{"compound": "KGaSnO4", "space_group": "Pmmn", "method": "r2SCAN", "atomic volume [Å^3/atom]": 14.8}
{"compound": "cesium vanadium trioxide", "space_group": "Pbcm", "method": "r2SCAN+rVV10", "atomic volume [Å^3/atom]": 18.6, "lab value": "volume = 19.11 Å³/atom (diffraction)"}
{"compound": "LuIr3B2", "space_group": "P6/mmm", "method": "r2SCAN", "atomic volume [Å^3/atom]": 13.2}
{"compound": "Y2Re2I", "space_group": "R-3m", "method": "r2SCAN+rVV10", "atomic volume [Å^3/atom]": 26.1}
{"compound": "BeNF7", "space_group": "Cmc21", "method": "r2SCAN+rVV10", "atomic volume [Å^3/atom]": 11.9}
{"compound": "Ag2YBiS4", "space_group": "R-3m", "method": "r2SCAN", "atomic volume [Å^3/atom]": 21.8}
{"compound": "HfSnO4", "space_group": "P21212", "method": "r2SCAN", "atomic volume [Å^3/atom]": 12.1}
{"compound": "Cr2Fe3B4", "space_group": "Immm", "method": "r2SCAN", "atomic volume [Å^3/atom]": 8.9}
{"compound": "SrZnO2", "space_group": "I-42d", "method": "HSE06", "atomic volume [Å^3/atom]": 14.5, "lab value": "SrZnO2 (Pnma): volume = 13.90 Å³/atom (diffraction)"}
{"compound": "K2PbBe2F8", "space_group": "R-3m", "method": "r2SCAN", "atomic volume [Å^3/atom]": 13.3, "lab value": "volume = 13.55 Å³/atom (diffraction)"}
{"compound": "C15 LuFe2", "method": "r2SCAN", "atomic volume [Å^3/atom]": 15.6}
{"compound": "K2LiVO4", "space_group": "C2/m", "method": "r2SCAN", "atomic volume [Å^3/atom]": 15.0, "lab value": "volume = 15.24 Å³/atom (diffraction)"}
{"compound": "Na2HgSiS4", "space_group": "I-4", "method": "r2SCAN+rVV10", "atomic volume [Å^3/atom]": 23.8}
{"compound": "BaAgO2", "space_group": "P42/mmc", "method": "r2SCAN", "atomic volume [Å^3/atom]": 17.5}
{"compound": "Ba3(BO3)(PO4)", "space_group": "P63mc", "method": "r2SCAN", "atomic volume [Å^3/atom]": 16.2}
{"compound": "BrCl", "space_group": "C2/m", "method": "r2SCAN+rVV10", "atomic volume [Å^3/atom]": 28.2}
{"compound": "In2S3", "space_group": "Imm2", "method": "HSE06", "atomic volume [Å^3/atom]": 27.3, "lab value": "In2S3 (R-3c): volume = 21.83 Å³/atom (diffraction)"}
{"compound": "Sr2BiTaO6", "space_group": "Cmc21", "method": "r2SCAN", "atomic volume [Å^3/atom]": 17.3}
{"compound": "CoRh2Zn", "space_group": "Pmc21", "method": "r2SCAN", "atomic volume [Å^3/atom]": 13.1}
{"compound": "LiBaAu", "space_group": "P-6m2", "method": "PBE", "atomic volume [Å^3/atom]": 29.4}
{"compound": "Ca4Rh3H12", "space_group": "Im-3m", "method": "r2SCAN", "atomic volume [Å^3/atom]": 10.1}
{"compound": "diantimony trioxide", "space_group": "Iba2", "method": "r2SCAN", "atomic volume [Å^3/atom]": 17.4, "lab value": "Sb2O3 (Fd-3m): volume = 17.34 Å³/atom (diffraction)"}
{"compound": "Ag2InAlTe4", "space_group": "I-4", "method": "r2SCAN+rVV10", "atomic volume [Å^3/atom]": 31.8}
{"compound": "SnHPO3", "space_group": "Cc", "method": "r2SCAN+rVV10", "atomic volume [Å^3/atom]": 14.0, "lab value": "volume = 14.62 Å³/atom (295 K, diffraction)"}
{"compound": "dilithium metasilicate", "space_group": "Ama2", "method": "r2SCAN+rVV10", "atomic volume [Å^3/atom]": 11.7, "lab value": "Li2SiO3 (Cmc21): volume = 9.84 Å³/atom (diffraction)"}
{"compound": "Tl3SbS3", "space_group": "R3m", "method": "r2SCAN", "atomic volume [Å^3/atom]": 29.0}
{"compound": "Mg5BeP4", "space_group": "P-3m1", "method": "r2SCAN", "atomic volume [Å^3/atom]": 18.2}
{"compound": "LaAgSn2", "space_group": "P4/mmm", "method": "r2SCAN", "atomic volume [Å^3/atom]": 25.9}
{"compound": "MgVPt", "space_group": "F-43m", "method": "PBE", "atomic volume [Å^3/atom]": 18.8}
{"compound": "Na3AuCd2S2", "space_group": "R-3m", "method": "PBE", "atomic volume [Å^3/atom]": 23.5}
{"compound": "CuAuS", "space_group": "Cmme", "method": "r2SCAN", "atomic volume [Å^3/atom]": 22.0}
{"compound": "Ba2PbO3", "space_group": "C2", "method": "r2SCAN", "atomic volume [Å^3/atom]": 20.7}